Simulation summary

Formula & Space group & Case & Method & Remark & Atomic volume [Å³ per atom] & experiment \\
\hline
SnPt2S6 & P-31m & +1% biaxial strain in the (0001) plane & SevenNet-l3i5+D3(BJ) (machine-learned potential) & - & 20 & - \\
ReSTe & P-6m2 & at 8 GPa & PBE+D3(BJ) & - & 18 & ReSTe (F-43m) at ambient pressure: volume 21.11 Å³/atom (296 K, diffraction) \\
InGaN2 & P3m1 & -3% uniaxial strain along [1-100] & MACE-MPA-0 (machine-learned potential) & - & 14 & - \\
Hf$_2$Zr$_3$Se$_{10}$ & #12 & +0.75% [010] uniaxial strain & PET-OMAD-S (machine-learned potential) & - & 21 & - \\
Ge$_3$Si & #12 & - & PET-OMAD-S (machine-learned potential) & - & 22 & - \\
niobium phosphide & #187 & -2.25% (10-10) biaxial strain & DFT-r2SCAN & - & 16 & - \\
HfSnO$_4$ & #115 & - & DFT-PBEsol & - & 11 & - \\
MnFeNi$_6$ & #123 & -1.2% (110) biaxial strain & PET-OMat-S (machine-learned potential) & - & 11 & - \\
Ba2H3NO6 & P-62m & +1% uniaxial strain along [0001] & DFT-r2SCAN & - & 13 & unstrained Ba2H3NO6 (P-62m): volume 13.09 Å³/atom (150 K, diffraction) \\
MnFeCoNi & #25 & +0.8% [100] uniaxial strain & MACE-MPA-0 (machine-learned potential) & - & 12 & - \\
CaSnHf$_2$O$_6$ & #38 & - & SevenNet-l3i5 (machine-learned potential) & - & 14 & - \\
CrPS3 & C2/m & - & rVV10 & - & 19 & - \\
ZrTaNbVC$_4$ & #160 & +2% (0001) biaxial strain & DFT-PBEsol & - & 11 & - \\
ScIn$_2$GaO$_6$ & #146 & - & SevenNet-0 (machine-learned potential) & - & 12 & - \\
WMn & R-3m & - & DFT-PBEsol & not the ground state & 14 & - \\
AgSn2 & P6/mmm & at 6 GPa & PET-OMAD-S (machine-learned potential) & - & 22 & - \\
α-tin & - & - & DFT-r2SCAN & - & 35 & volume 34.19 Å³/atom (diffraction) \\
SnSi3C2Ge2 & Pm & at 20 GPa & PET-OMAD-S (machine-learned potential) & - & 14 & - \\
SnSiO$_4$ & #46 & - & DFT-r2SCAN & - & 24 & - \\
TiSi$_2$TaC$_4$ & #156 & +0.8% (11-20) biaxial strain & PET-OMAD-S (machine-learned potential) & - & 12 & - \\
CuAu-ordered Ga$_2$PAs & #115 & +1% (001) biaxial strain & r²SCAN+rVV10 & - & 21 & - \\
antifluorite Li2Te & Fm-3m & -4.5% uniaxial strain along [001] & PET-OMAD-S (machine-learned potential) & - & 22 & unstrained Li2Te (Fm-3m): volume 22.93 Å³/atom (diffraction) \\
GeSiO4 & Cmmm & -1% biaxial strain in the (001) plane & PET-OMat-S+D3(BJ) (machine-learned potential) & - & 9 & - \\
ScSn$_2$BiO$_6$ & #44 & - & SevenNet-0 (machine-learned potential) & - & 16 & - \\
stannite-type copper cadmium tin selenide & - & - & DFT-PBEsol & - & 24 & volume 24.26 Å³/atom (diffraction) \\
iron(III) niobate & #65 & alternating spin-up and spin-down (110) planes & DFT-PBEsol & - & 11 & FeNbO4 (P2/c): volume 10.82 Å³/atom (diffraction) \\
InB$_7$N$_7$P & #44 & - & PBE+D3(BJ) & - & 11 & - \\
YScN$_2$ & #123 & -4.5% [100] uniaxial strain & DFT-r2SCAN & - & 13 & - \\
In$_2$GaSbN$_4$ & #8 & - & DFT-PBE & - & 16 & - \\
Pb$_2$SeTe & #166 & - & DFT-PBEsol & - & 31 & - \\
MoRuSi & #216 & - & DFT (LDA) & - & 16 & - \\
NaTl$_2$CrF$_6$ & #225 & - & PBE+U & - & 16 & - \\